DFT results

compound, symmetry, system, theory, remark, result, measured
vacancy-ordered double perovskite Rb2SeBr6, -, -, hybrid DFT (HSE06), -, CBM effective mass 0.41 m_e, -
monoclinic CsIBr, "Cm, #8", -, DFT (r2SCAN), doubtful, CBM effective mass 1.23 m_e, -
monoclinic Sn2Ge5Se3Te4, "Cm, #8", (100)-plane biaxial strain: +3%, r2SCANh, doubtful, theoretical minimum direct band gap 0.587 eV, -
CuSn, P6/mmm, -, DFT (r2SCAN), -, atomic volume 19.1 Å^3/atom, CuSn (P63/mmc): volume = 19.33 Å³/atom (diffraction)
monoclinic MnRhO4, "P2_1, #4", -, rVV10, -, magnetic moment 0.35 μ_B/atom, -
CaLa2RhO6, R-3, "-2.25% biaxial strain in the (0001) plane, other dimensions held", DFT (r2SCAN), doubtful, strain energy per atom 15.01 meV per atom, -
TaMo2, Fd-3m, -, DFT (PBEsol), without LO-TO splitting, maximum zone-center phonon frequency (no LO-TO splitting) 370 1/cm, -
tetragonal CuAuSn, "I4/mmm, #139", "+3% equibiaxial strain in (001), other strain components zero", HSE12s, -, DOS within ~0.2 eV of EF 0.271 states/eV per atom; strain energy per atom 19.34 meV per atom; avg. in-plane stress (+ = tension) 5.098 GPa, -
cubic V3W5, "Im-3m, #229", under uniaxial strain of -2.4% in the [111] direction, PBEsol+DMFT, -, largest screened d-shell local moment in the paramagnetic phase 0.074 Bohr magnetons; max. instantaneous d moment 1.779 Bohr magnetons; quasiparticle mass renormalisation 1.088, -
rhombohedral zinc aluminum selenide, "R-3m, #166", -, MACE-MPA-0+D3(BJ) (machine-learned potential), -, atomic volume 23.2 Å^3/atom, ZnAl2Se4 (I-4): volume = 23.58 Å³/atom (diffraction)
CuV3O8, C2/m, +0.5% biaxial strain in the (010) plane, PBEsol+DMFT, -, largest screened d-shell local moment in the paramagnetic phase 0.953 Bohr magnetons; max. instantaneous d moment 1.568 Bohr magnetons, -
triclinic AlAu3O6, "P-1, #2", -, DFT (PBEsol), doubtful: it relaxed to a cell whose proportions differ from the given one's by over 8%, incompressibility 140 GPa, -
tetragonal ordered PdCoSi0.75Ge0.25, "I4mm, #107", -, DFT (PBEsol), without LO-TO splitting, maximum zone-center phonon frequency (no LO-TO splitting) 432 1/cm, -
monoclinic C3H3BrN2O3, "P2_1/m, #11", -, MS0, doubtful: it includes the strain energy of another functional's geometry, ΔHf -0.10 eV per atom, -
cubic antiperovskite Sr3SnO, -, -, WC, -, atomic volume 26.4 Å^3/atom, -
trigonal Ga2AlN3, "P3m1, #156", (0001)-plane biaxial strain: +2%, hybrid DFT (HSE06), -, theoretical minimum direct band gap 3.621 eV; strain energy per atom 12.36 meV per atom; avg. in-plane stress (+ = tension) 8.760 GPa, "Ga2AlN3 (alloy, P63mc): band gap = 4.09 eV (film, photoluminescence peak)"
La2GaAl2Sb, P-6m2, -, PET-MAD-S 1.6 (machine-learned potential), -, atomic volume 25.6 Å^3/atom, -
cubic nickel ditelluride, "Pa-3, #205", lattice fixed to that of PdTe2, DFT (PBEsol), -, polycrystalline shear modulus in the Voigt-Reuss-Hill approximation 24.07 GPa; modulus of elasticity (Hill average) 61.53 GPa; C11 77.49 GPa; C12 30.55 GPa; C44 24.48 GPa; νH 0.278, -
HfRuCl6, P-31m, -, rev-vdW-DF2, -, incompressibility 15 GPa, -
TaPtS2Se2, P2/m, -, r2SCAN+D3(BJ), -, minimum distance from Se to its nearest neighbors 2.554 Å; maximum first-shell Se–neighbour separation r_max 2.599 Å, -
rhombohedral C5N4, "R3c, #161", (11-20)-plane biaxial strain: +3%, PET-OMat-S+D3(BJ) (machine-learned potential), -, atomic volume 15.4 Å^3/atom, -
ZnInGaSe2Te2, C2, -, DFT (r2SCAN), -, minimum optical phonon frequency ω_min at the Γ point (imaginary modes negative) 58.55 1/cm, -
tetragonal RuIn2, "P4/mmm, #123", -, DFT (PBEsol), -, atomic volume 20.7 Å^3/atom, -
trigonal TaW4MoAs6, "P3m1, #156", under uniaxial strain of +0.8% in the [0001] direction, DFT (r2SCAN), -, DOS within ~0.4 eV of EF 0.975 states/eV per atom; strain energy per atom 0.766 meV per atom; stress along the uniaxial loading direction (positive for tension) 1.590 GPa, -
Sc2InGaO6, R-3, R-3 order with 33% unlike pairs, DFT (r2SCAN), -, atomic volume 12.4 Å^3/atom, -
monoclinic ordered BaCaCdAs0.5P0.5Bi, "Cm, #8", -, SOGGA, doubtful: the gap is so narrow that the bands may be crossed or inverted, theoretical Eg 0.14 eV, -
orthorhombic Ba3Ti2O7, "Imm2, #44", "-3% equibiaxial strain in (010), other strain components zero", hybrid DFT (HSE06), -, theoretical minimum direct band gap 3.493 eV, -
rhombohedral LiFeO3, "R-3, #148", -, DFT (r2SCAN), doubtful, CBM effective mass 6.06 m_e, -
Cu2Au2In3Sn, Pmm2, -, MACE-MPA-0 (machine-learned potential), -, atomic volume 20.3 Å^3/atom, -
monoclinic SnTi2Se6, "C2/m, #12", -, r2SCAN+D3(BJ), -, ΔHf -0.97 eV per atom, -
trigonal AlSiO3, "P-31m, #162", under uniaxial strain of +1% in the [1-100] direction, DFT (PBEsol), doubtful, CBM effective mass 1.06 m_e, -
monoclinic FeCo4Pt8, "C2/m, #12", under 8 GPa, HISS, -, magnetic moment 1.14 μ_B/atom, -